| formula | symmetry | system | method | remark | E_form [eV per atom] | measured |
|---|---|---|---|---|---|---|
| BaSrMg2Co2Ga4 | P4/mmm | periodic 2/2 multilayer | DFT (PBEsol) | - | -0.29 | - |
| ZnHfO3 | R3c | - | MS-B86bl | doubtful: it includes the strain energy of another functional's geometry | -2.50 | - |
| Co2NiCuAl2In2 | Pm | 2 + 2 superlattice | r2SCAN meta-GGA | doubtful: it includes the strain energy of another functional's geometry | -0.17 | - |
| LaAlSe2 | Pm | - | RPA@r²SCAN | - | -1.56 | - |
| BaAg2SbAs | P4/mmm | periodic 2/2 multilayer | TM | doubtful: it includes the strain energy of another functional's geometry | -0.49 | - |
| TiS2 | P63/mmc | - | DFT-LDA | doubtful: it includes the strain energy of another functional's geometry | -1.31 | TiS2 (P-3m1): formation enthalpy -407 kJ/mol (powder, thermochemical tables of Kubaschewski et al.) |
| ferroelectric LiTaO3 | - | - | SCAN | - | -2.97 | formation enthalpy -1419.2 kJ/mol (hexagonal, 298 K) |
| Th2CuAgAsPO2 | Pmm2 | periodic 1/1 multilayer | r2SCAN meta-GGA | - | -2.10 | - |
| TiRu2 | Cmmm | - | DFT (PBEsol) | - | -0.26 | - |
| Pt2Co | I4/mmm | - | DFT-LDA | - | -0.07 | - |
| IrRuO4 | P21/c | periodic 1/1 multilayer | DFT (PBEsol) | - | -0.98 | - |
| EuAgAs | P63/mmc | - | DFT (PBEsol) | - | -0.82 | - |